DFT results

At the MACE-MPA-0+D3(BJ) (machine-learned potential) level, the (11-20) facet of CdHgSSe (R3m, no. 160) (4.2 Å thick film) shows a surface formation energy of 0.3 J/m2.
At the PBE level, the (100) facet of GaN4Sc3 (I4/mmm, no. 139) (9.0 Å thick film) shows a surface formation energy of 1.0 J/m2.
At the HSE06 level, the (100) facet of Cd2MgO6Zn3 (C2, no. 5) (15.2 Å thick film) shows a calculated VBM–CBM gap of 2.2 eV.
According to r2SCAN, the (110) facet of CNTiV (P4/mmm, no. 123) (4.1 Å thick film) has a surface formation energy of 1.6 J/m2.
At the MACE-MPA-0 (machine-learned potential) level, GaInO6Sc2 (R3, no. 146) shows a volume per atom of 12 Å3/atom.
According to r²SCAN+rVV10, a substitutional Mg impurity at the Sb site (MgSb) in GeSbScTe4 (R3m, no. 160) (1 in every 4 substituted) has a lattice parameter along the a axis of 4.133 Å, a c lattice constant of 42.41 Å, an average bond length at the dopant site (6 nearest neighbors) of 2.997 Å and a change in average atomic volume of -0.869 %.
According to PBE0@PBE, the (100) facet of HInO2 (Pmn2_1, no. 31) (8.3 Å thick film) has a VBM depth below vacuum of 7.9 eV.
At the LDA level, a substitutional Fe impurity at the Mn site (FeMn) in MnS (R-3m, no. 166) (1 in every 14 substituted) shows a total spin moment ms of the cell of 1 Bohr magnetons and a maximum site-projected spin moment of 4.095 Bohr magnetons.
At the PBEsol level, a substitutional Y impurity at the La site (YLa) in LaMg2O6Ta (R-3, no. 148) (1 in every 4 substituted) shows a lattice parameter along the a axis of 5.532 Å, a c lattice constant of 14.24 Å, an average bond length at the dopant site (6 nearest neighbors) of 2.288 Å and a change in average atomic volume of -1.441 %.
According to PBEsol, a substitutional Sb impurity at the Pt site (SbPt) in a sheet of PtSe2 (1 in every 12 substituted) has an energy of substitution of 0.9 eV.
At the HSE06 level, the (11-20) facet of AlAsPTl (P3m1, no. 156) (10.3 Å thick film) shows an electron affinity of 4.1 eV.
According to LDA, the (110) facet of Hg2SSe (Pmc2_1, no. 26) (11.0 Å thick film) has an electron affinity of 5.2 eV.
At the LDA level, a substitutional Ag impurity at the Mg site (AgMg) (site 1 of 7) in BaGaMg14 (Amm2, no. 38) (1 in every 28 substituted) shows a lattice parameter along the a axis of 10.09 Å, a unit-cell parameter b of 6.198 Å, a c lattice constant of 11.80 Å, an average bond length at the dopant site (12 nearest neighbors) of 3.121 Å and a change in average atomic volume of -0.754 %.
At the MACE-MPA-0 (machine-learned potential) level, a substitutional Bi impurity at the Mg site (BiMg) in KMgN2Sc (P-4m2, no. 115) (1 in every 8 substituted) shows an energy of substitution of 2.6 eV.
At the PBEsol level, the (001) facet of rutile GeO2 (P4_2/mnm, no. 136) (5.8 Å thick film) shows a VBM depth below vacuum of 8.2 eV.
According to PBEsol, the (110) facet of AlSb (13.2 Å thick film) has an electron affinity of 4.2 eV. When it is measured, the electron affinity is 3.6 eV ((110) face, photoelectric threshold minus the band gap).
According to PBE, substitutional Ag (AgAu) in hcp Au (P6_3/mmc, no. 194) (1 in every 36 substituted) (remark: doubtful) has an energy of substitution of -0.2 eV.
At the r2SCAN level, a substitutional As impurity at the Si site (AsSi) in GeMn4Si3 (R3, no. 146) (with 8.33% arsenic) shows an average DOS within approximately ±0.4 eV of the Fermi level of 0.395 states/eV per atom, a degree of spin polarisation around EF of -28.19 %, a total spin moment ms of the cell of 32.94 Bohr magnetons and a maximum site-projected spin moment of 2.431 Bohr magnetons.
According to r2SCAN, a nanosheet of HfSe3 has a VBM depth below vacuum of 5.6 eV.
At the PBEsol level, CuNi2Sn (Ama2, no. 40) shows a lattice parameter along the a axis of 4.237 Å, a unit-cell parameter b of 9.222 Å, a c lattice constant of 5.252 Å, a crystal density of 9.700 g/cm3, an average nearest-neighbor distance of 2.531 Å and a smallest interatomic separation of 2.502 Å.
At the PBEsol level, the (001) facet of rock-salt NSc (8.9 Å thick film) shows a surface formation energy of 1.3 J/m2.
At the r2SCAN level, Ag5In3 (P-3m1, no. 164) shows an average DOS within approximately ±0.4 eV of the Fermi level of 0.305 states/eV per atom.
At the PBEsol level, C3N3NbTa5 (Amm2, no. 38) shows an average DOS within approximately ±0.4 eV of the Fermi level of 0.342 states/eV per atom.
At the PBEsol level, Rb4PdPtC4 (C2/m) (remark: doubtful) shows a conduction-band effective mass of 0.35 m₀.
According to PBE, Li5Mg (P-62m, no. 189) has a ρ0 × λ (∥ c) of 10.39 10⁻¹⁶ Ω m² and a ΔH_mix from the P63/mmc end members Mg and Li of -23.61 meV per atom.
At the PBEsol level, a substitutional Mo impurity at the Ta site (MoTa) in C15 Co2Ta (with 25% molybdenum) (remark: doubtful) shows a total spin moment ms of the cell of 2.56 Bohr magnetons.
At the PBE+D3(BJ) level, a nanosheet of BiI2S2Sb (Pmc2_1, no. 26) (2-layer slab) shows an average nearest-neighbor distance of 2.758 Å, a vertical height h between the lowest and highest atoms of 21.59 Å and a mean spacing of neighbouring layers of 10.10 Å.
At the PBE level, a nanosheet of Ga6SSe2Te3 shows an average nearest-neighbor distance of 2.515 Å, a vertical height h between the lowest and highest atoms of 4.944 Å, a lattice parameter along the a axis of 6.845 Å, a mean interatomic distance between selenium and its 3 nearest neighbouring atoms of 2.556 Å and a mean interatomic distance between sulfur and its 3 nearest neighbouring atoms of 2.427 Å.
At the r2SCAN level, a (0001) film of Ru (about 8 Å thick) shows an E_vac − EF of 5.0 eV.
According to PBEsol, CaBi2 (Cmcm) has a formation energy per atom of -0.6 eV/atom.
According to optB88-vdW, a nanosheet of Cu2S4W (P-42m, no. 111) (1-layer slab) has a cleaving energy of 0.4 J/m2.
According to MACE-MPA-0 (machine-learned potential), the (111) facet of Mo (5.4 Å thick film) has a surface formation energy of 3.2 J/m2. Experimentally, Mo (bcc, Im-3m) has a mean surface energy of 2.2 J/m².